DFT results

## AlHf<sub>3</sub>C (Cmcm)
DFT-r2SCAN results
heat of formation: -0.7 eV per atom

## AlNaPH (P6<sub>3</sub>mc), neutral Cu interstitial, supercell size: 72 atoms
DD-r2SCANH results
maximum site-projected spin moment: 0.023 Bohr magnetons

## Ca2MgNi2O6 (Amm2)
DFT-r2SCAN results
mean Mg NN distance: 2.110 angstrom

## MAX-phase GaTa<sub>2</sub>C
DFT-PBEsol results
mean density of states in a window of roughly ±0.4 eV centred on E<sub>F</sub>: 0.353 states/eV per atom

## Sn<sub>2</sub>Ge<sub>2</sub>Si<sub>9</sub>C (Cm)
BEEF-vdW results
remark: doubtful: it includes the strain energy of another functional's geometry
heat of formation: 0.2 eV per atom

## Pt<sub>2</sub>TiS<sub>2</sub>Se<sub>4</sub> (P-3m1), I on the Se site (site 1 of 2), sublattice concentration 1/16
optB88-vdW results
remark: doubtful: it includes the strain energy of another functional's geometry
substitution energy: 0.5 eV

## MoSi2-type Ti2Pd (I4/mmm), In substituting for Ti, 1 in 18
r2SCAN+D3(BJ)+SOC results
remark: doubtful: it includes the strain energy of another functional's geometry
substitution energy: 0.2 eV

## Sn<sub>4</sub>AgPd<sub>2</sub>(10-11) surface (R-3m), t<sub>film</sub> = 11.2 Å
HISS results
WF: 4.5 eV

## BiAs<sub>3</sub>S<sub>6</sub> (P2<sub>1</sub>/m)
HSE12 results
theoretical lowest direct band-gap energy E<sub>dir</sub>: 1.747 eV
hole conductivity effective mass (directional harmonic mean): 0.825 m₀

## Hg<sub>2</sub>MgSSe<sub>2</sub>(110) surface (Cmc2<sub>1</sub>), t<sub>film</sub> = 12.6 Å
DFT (LDA) results
E<sub>vac</sub> − E<sub>CBM</sub>: 4.8 eV

## Ti<sub>2</sub>FeSi<sub>2</sub> (C2/m)
DFT-r2SCAN results
volume: 14 A^3/atom

## TiAuTl (F-43m)
DFT-PBEsol results
polycrystalline longitudinal elastic wave velocity v<sub>l</sub>: 3.681 km/s
isotropic aggregate V<sub>S</sub>: 1.734 km/s
θ<sub>D</sub> from the mean sound velocity: 210.6 K

## CuF3 (C2/m), sheet, 2 layers
rVV10 results
maximum site-projected spin moment: 1.099 Bohr magnetons

## B<sub>5</sub>P<sub>2</sub>AsSb<sub>2</sub>(100) surface (C2), t<sub>film</sub> = 15.3 Å
SCAN results
E<sub>vac</sub> − E<sub>CBM</sub>: 4.5 eV

## B8 MgTe
DFT (LDA) results
theoretical E<sub>g</sub>: 0.7 eV
experimental value: MgTe (phase not stated): band gap = 3.49 eV

## LaInAl (P31m), neutral In vacancy, 27-atom cell
HISS results
mean density of states in a window of roughly ±0.4 eV centred on E<sub>F</sub>: 0.472 states/eV per atom

## Ga<sub>2</sub>MnO<sub>4</sub> (I-4), Pb on the Ga site (site 2 of 2), sublattice concentration 1/10
DFT-r2SCAN results
a-axis lattice constant: 4.642 angstrom
c: 8.906 angstrom
mean dopant–neighbour distance over the 4 closest atoms: 2.283 angstrom
relative change in volume per atom: 1.624 %

## Rh<sub>6</sub>ScAs<sub>4</sub> (P-6m2), neutral As vacancy (9-fold site), supercell size: 33 atoms
DFT-HSE06 results
remark: doubtful: the average over energy may be far from the value at the Fermi level itself, and can even change the other way
mean density of states in a window of roughly ±0.4 eV centred on E<sub>F</sub>: 0.362 states/eV per atom

## NbTiO<sub>4</sub>(100) surface (Pmma), t<sub>film</sub> = 3.9 Å
DFT-r2SCAN results
specific surface energy: 0.5 J m-2

## Cu<sub>3</sub>La<sub>2</sub>Ca (P4/mmm)
PET-OMat-S (machine-learned potential) results
modulus of rigidity (Hill average): 18.79 GPa
Hill Young's modulus E<sub>H</sub>: 49.41 GPa
second-order elastic constant C<sub>11</sub>: 61.59 GPa
second-order elastic constant C<sub>12</sub>: 34.87 GPa
second-order elastic constant C<sub>13</sub>: 33.89 GPa
second-order elastic constant C<sub>33</sub>: 73.28 GPa

## Cu<sub>6</sub>PdPt<sub>5</sub> (P2/m), Al on the Pt site (next to 8 Cu and 4 Pt), sublattice concentration 1/10
DFT-PBEsol results
a-axis lattice constant: 4.482 angstrom
unit-cell edge length b: 5.437 angstrom
c: 6.500 angstrom
mean dopant–neighbour distance over the 12 closest atoms: 2.633 angstrom
relative change in volume per atom: -0.417 %

## tetragonal VLaO<sub>4</sub>, Ta on the La site, sublattice concentration 1/6
r2SCAN0 results
remark: doubtful
theoretical widest DOS gap near the Fermi level E<sub>F</sub>: 3.530 eV
experimental value: undoped VLaO4 (monoclinic monazite, P21/c): band gap = 3.4 eV (powder, 300 K, diffuse reflectance)

## HfZnN<sub>2</sub> (R-3m)
DFT-PBEsol results
heat of formation: -1.0 eV per atom

## HgCd<sub>6</sub>Se<sub>7</sub> (R3m), Mg on the Cd site (site 4 of 6), sublattice concentration 1/18
DFT-HSE06 results
theoretical widest DOS gap near the Fermi level E<sub>F</sub>: 1.039 eV
theoretical ε(lowest unoccupied) − ε(highest occupied): 1.039 eV

## Cd<sub>4</sub>MgS<sub>3</sub>Se<sub>2</sub>(11-20) surface (R3m), t<sub>film</sub> = 6.3 Å
r2SCAN+D3(BJ) results
specific surface energy: 0.6 J m-2

## NiCa<sub>2</sub>(010) surface (Pnma), t<sub>film</sub> = 7.9 Å
OFR2 results
mean density of states in a window of roughly ±0.2 eV centred on E<sub>F</sub>: 0.821 states/eV per atom

## PtN2O2 (R-3m), Au substituting for Pt, 1 in 7
DFT (LDA) results
remark: doubtful: it includes the strain energy of another functional's geometry
substitution energy: 2.5 eV

## NbZr<sub>2</sub> (P4/nmm)
SG4 results
mean density of states in a window of roughly ±0.4 eV centred on E<sub>F</sub>: 1.472 states/eV per atom

## Ru<sub>2</sub>LaGe<sub>2</sub>(100) surface (I4/mmm), t<sub>film</sub> = 6.4 Å
DFT-HSE06 results
mean density of states in a window of roughly ±0.2 eV centred on E<sub>F</sub>: 0.480 states/eV per atom

## Hf<sub>5</sub>S<sub>8</sub>Se<sub>2</sub> (C2/m), sheet, 2-layer stack
r2SCAN+D3(BJ) results
E<sub>vac</sub> − E<sub>CBM</sub>: 5.1 eV

## CrBaO<sub>4</sub> (Cmcm)
DFT-HSE06 results
volume: 18 A^3/atom
experimental value: CrBaO4 (Pnma): volume = 15.38 Å³/atom (diffraction)

## GaZn<sub>7</sub>Ca<sub>2</sub> (P-4m2), Au on the Zn site (site 2 of 5), 14.3% Au doping
DFT-r2SCAN results
mean dopant–neighbour distance over the 4 closest atoms: 2.573 angstrom
relative change in volume per atom: 1.482 %